Q: What does hybrid DFT (HSE06) give for the titanium tantalum carbide TiTaC (space group R3m, rhombohedral)?
A: The V/N is 13.4 Å³/atom.

Q: What does TM give for the lanthanum zinc silicide LaZnSi (space group P63/mmc, hexagonal)?
A: The V/N is 21.9 Å³/atom.

Q: What does PET-OMat-S (machine-learned potential) give for the titanium nickel phosphide TiNi5P (space group P4/mmm, tetragonal)?
A: The V/N is 11.8 Å³/atom.

Q: What does DFT (r2SCAN) give for CsHF (space group C2/m, monoclinic) ([100] axis strained uniaxially by -0.75%)?
A: The V/N is 23.4 Å³/atom.

Q: What does hybrid DFT (HSE06) give for LiZr3 intermetallic (space group Cmcm, orthorhombic)?
A: The V/N is 22.0 Å³/atom.

Experimentally, ZrCl2 (R3m) has a volume of 21.33 Å³/atom (diffraction).
Task: estimate the rVV10 result for 3R-ZrCl2.
Answer: V/N 21.9 Å³/atom

Q: What does DFT (r2SCAN) give for Cu2Al2Se3S (space group Pm, monoclinic)?
A: The V/N is 25.7 Å³/atom.

Task: estimate the DFT (r2SCAN) result for YPdAs (space group P63mc).
Answer: V/N 19.9 Å³/atom

Q: What does PET-OMAD-S (machine-learned potential) give for Be2Si2N3Sb (space group C2, monoclinic)?
A: The V/N is 13.6 Å³/atom.

Q: What does HSE06+D3 give for H6O2ICl (space group R3m, rhombohedral) (biaxial ε_∥ = -3%, (0001) plane)?
A: The V/N is 14.3 Å³/atom.

Task: estimate the r²SCAN+rVV10 result for LaNiCuGa (space group R3m).
Answer: V/N 18.7 Å³/atom

In the lab, BaAg5 (P6/mmm) shows a volume of 22.42 Å³/atom (diffraction).
Q: What does PET-OMat-S (machine-learned potential) give for BaAg5 intermetallic (space group F-43m, cubic)?
A: The V/N is 22.7 Å³/atom.

Task: estimate the r²SCAN+SOC result for the copper scandium telluride CuScTe2 (space group I-42d, tetragonal).
Answer: V/N 30.4 Å³/atom

Task: estimate the DFT (r2SCAN) result for Sr2Cu intermetallic (space group Pnnm, orthorhombic).
Answer: V/N 40.3 Å³/atom

Experiment gives Ni3S2 (R32) a volume of 13.60 Å³/atom (diffraction).
Q: What does DFT-PBEsol give for Ni3S2 (space group R32)?
A: The V/N is 12.8 Å³/atom.

Task: estimate the PET-OMat-S (machine-learned potential) result for In3AlBi4 intermetallic (space group R3m, rhombohedral).
Answer: V/N 38.6 Å³/atom

Task: estimate the hybrid DFT (HSE06) result for the copper aluminum telluride CuAlTe2 (space group I-42d, tetragonal) (biaxial ε_∥ = +1.5%, (100) plane).
Answer: V/N 28.0 Å³/atom

Q: What does DFT (LDA) give for the cadmium mercury telluride CdHgTe2 (space group P-4m2, tetragonal) (m/n superlattice, m = 1, n = 1)?
A: The V/N is 33.4 Å³/atom.

Experimentally, LaCuSi (P63/mmc) has a volume of 21.41 Å³/atom (diffraction).
Task: estimate the DFT (LDA) result for the lanthanum copper silicide LaCuSi (space group P-6m2, hexagonal).
Answer: V/N 20.2 Å³/atom

Q: What does DFT (r2SCAN) give for Pb2Hg4Se3S3 (space group P1)?
A: The V/N is 29.5 Å³/atom.

Q: What does PET-OMAD-S (machine-learned potential) give for AgCu intermetallic (space group R-3m, rhombohedral)?
A: The V/N is 14.2 Å³/atom.

Q: What does DFT (r2SCAN) give for TlSe-type InGaSe2?
A: The V/N is 25.8 Å³/atom.

Task: estimate the WC result for TaMnCoAl (space group F-43m) (at 1.5 GPa).
Answer: V/N 12.7 Å³/atom

Q: What does BEEF-vdW give for Zr6Ta3Ir2Rh (space group Cmmm)?
A: The V/N is 19.2 Å³/atom.